When orthorhombic CoHf6N4 (Cmcm, #63) is calculated with r2SCAN+rVV10, the volume is 13 Å3/atom.
When rhombohedral La6MoO12 (R-3, #148) is calculated with r2SCAN+rVV10, the volume is 16 Å3/atom.
We ran r²SCAN on tetragonal Zn2GeS4 (I-42m, #121) and found that its volume is 21 Å3/atom.
We ran r²SCAN on orthorhombic SrRhAl4 (Pmma, #51) and found that its volume is 20 Å3/atom.
When wurtzite HgTe is calculated with r2SCAN+rVV10, the volume is 35 Å3/atom. As measured, HgTe (F-43m) has a volume of 33.85 Å³/atom (diffraction).
When strontium-intercalated graphite (SrC6) is calculated with r²SCAN, the volume is 11 Å3/atom.
When Sr2OsTaO6 (C2/m) is calculated with r²SCAN, the volume is 13 Å3/atom.
When 1T-SiTe2 (P-3m1) is calculated with r2SCAN+D4, the volume is 28 Å3/atom.
We ran r²SCAN on orthorhombic AgZnGaS3 (C2221, #20) and found that its volume is 21 Å3/atom.
When monoclinic Bi3Te2Se2 (C2/m, #12) is calculated with r2SCAN+rVV10, the volume is 33 Å3/atom.
We ran r²SCAN on trigonal Ba2NiOsO6 (P-3m1, #164) and found that its volume is 13 Å3/atom. Experiment gives it a volume of 13.36 Å³/atom (diffraction).
When hexagonal BaAu2 (P6/mmm, #191) is calculated with r²SCAN, the volume is 28 Å3/atom. When it is measured, the volume is 27.44 Å³/atom (diffraction).
We ran r2SCAN+rVV10 on antiperovskite La3InO (Pm-3m) and found that its volume is 26 Å3/atom.
When monoclinic LiNi3AlO5 (C2/m, #12) is calculated with r2SCAN+U, the volume is 9 Å3/atom.
We ran r2SCAN+D4 on Sb2Te3 (C2/m) and found that its volume is 34 Å3/atom. Measurements on Sb2Te3 (R-3m) find a volume of 31.97 Å³/atom (302 K, diffraction).
We ran HSE06 on pyrochlore Y2Ti2O7 and found that its volume is 12 Å3/atom. In the lab, it shows a volume of 11.70 Å³/atom (293 K, diffraction).
We ran r²SCAN on tetragonal La2YSb2 (P4/mbm, #127) and found that its volume is 32 Å3/atom.
When cubic Y12Co6Cu (Im-3, #204) is calculated with r²SCAN, the volume is 24 Å3/atom.
We ran r²SCAN on orthorhombic KAg3In2 (Cmcm, #63) and found that its volume is 26 Å3/atom.
We ran r²SCAN on tetragonal HfCd (P4/nmm, #129) and found that its volume is 21 Å3/atom.
When monoclinic Ba2CrO5 (C2/m, #12) is calculated with r2SCAN0, the volume is 18 Å3/atom.
When cubic Pd3S4 (Fd-3m, #227) is calculated with r²SCAN, the volume is 18 Å3/atom.
When cubic BiNiSe (F-43m, #216) is calculated with r2SCAN+rVV10, the volume is 21 Å3/atom.
When rhombohedral BiFeO3 (R3c, #161) is calculated with HSE06, the volume is 13 Å3/atom. Experiment gives BiFeO3 (R3c) a volume of 12.36 Å³/atom (296 K, diffraction).